{"compound": "tetragonal ordered Zr0.5Ti0.5Ge", "space_group": "P4/mmm", "method": "PET-OMAD-S (machine-learned potential)", "wavenumber of the lowest-lying optical phonon at the Brillouin zone centre (negative if imaginary) [cm⁻¹]": 70.70}
{"compound": "monoclinic ordered Hf0.5Zr0.5N", "space_group": "C2/m", "system": "R-3m configuration", "method": "DFT (r2SCAN)", "theoretical density [g/cm^3]": 10.48, "⟨dNN⟩ [angstrom]": 2.254}
{"compound": "rhombohedral strontium titanium oxide SrTiO3", "space_group": "R3m", "measured": "SrTiO3 (Pm-3m): formation enthalpy -398.9 kcal/mol, or -3.46 eV/atom", "method": "DFT (r2SCAN)", "enthalpy of formation [eV per atom]": -3.48}
{"compound": "tetragonal Ga2Cu intermetallic", "space_group": "P4/mmm", "method": "DFT-PBE", "wavenumber of the lowest-lying optical phonon at the Brillouin zone centre (negative if imaginary) [cm⁻¹]": 31.18}
{"compound": "fcc Cu", "measured": "volume 11.50 Å³/atom (diffraction)", "method": "DFT (LDA)", "V/N [A^3/atom]": 10.9}
{"compound": "tetragonal niobium iodide NbI4", "space_group": "P4/mcc", "method": "MACE-MPA-0 (machine-learned potential)", "remark": "doubtful: it relaxed to a cell whose proportions differ from the given one's by over 8%", "V/N [A^3/atom]": 41.1}
{"compound": "Heusler MnFe2Al", "space_group": "Fm-3m", "method": "DFT-PBEsol", "mean Fermi speed [10⁵ m/s]": 1.192, "largest atomic spin magnetic moment [μ_B]": 2.203}
{"compound": "orthorhombic sodium iron aluminum silicide NaFe3AlSi", "space_group": "Immm", "method": "DFT-PBE", "cell parameter a [angstrom]": 5.036, "unit cell dimension b [angstrom]": 7.920, "unit-cell edge length c [angstrom]": 8.865}